RbTiCdAs₂ [Cmme]; r2SCAN; atomic volume: 28 Å³ per atom
RuIrSn6 [P4/n]; r2SCAN; calculated band-gap energy: 0.0 eV
V₂OS₃ [C2/m]; r2SCAN+rVV10; maximum local magnetic moment: 1.08 μB; Js: 0.23 T; Fermi-level spin polarization magnitude: 98 %; energy gain of the FM state over the most stable alternative spin configuration: 4 meV per magnetic atom
Y₂Rh₂IrAuHg₂ [Pmmm], (100) slab; r2SCAN+rVV10; surface energy γ: 1.7 J/m2
Ni₃Pd₁₃Te₂ [C2/m]; r2SCAN; atomic volume: 15 Å³ per atom
V₆InSn [P4/mmm]; r2SCAN; atomic volume: 16 Å³ per atom
BaIn₂Sb₂ [R3̄m], (101̄4) slab; r2SCAN+rVV10; surface energy γ: 0.5 J/m2
AuScTe₃ [Cm], no spin; r2SCAN+rVV10; crystallographic density Dx: 7.12 g cm⁻³; cohesion energy: 3.80 eV per atom; D(EF): 0.244 per eV per atom
Zr₂GeN₄ [Imma]; r2SCAN; crystallographic density Dx: 5.92 g cm⁻³; ΔE vs. competing phases: 92 meV per atom; cohesion energy: 6.08 eV per atom
Sr₃YRuO₆ [R3̄c]; r2SCAN; crystallographic density Dx: 5.79 g cm⁻³; ΔE vs. competing phases: 20 meV per atom; cohesion energy: 5.79 eV per atom
perovskite BaZrS3 [Pnma]; r2SCAN+rVV10; elastic shear modulus: 36 GPa; E: 95 GPa [lab value: Young's modulus = 84.2 GPa (single crystal, nanoindentation)]
CsKAuBi [Ama2]; r2SCAN+rVV10; total magnetic moment per atom: 0.0 μB per atom
CaMg₂Be₆Al₃N₉ [P6₃]; r2SCAN; formation energy: -1.3 eV per atom
Ti3Co8ZnSi4 [Pm-3m], (321) surface; r2SCAN; surface energy γ: 2.5 J/m2
MgWN₂ [R3m]; r2SCAN; crystallographic density Dx: 10.02 g cm⁻³; ΔE vs. competing phases: 39 meV per atom; cohesion energy: 5.85 eV per atom
InTe₂ [Cc]; r2SCAN+rVV10; atomic volume: 35 Å³ per atom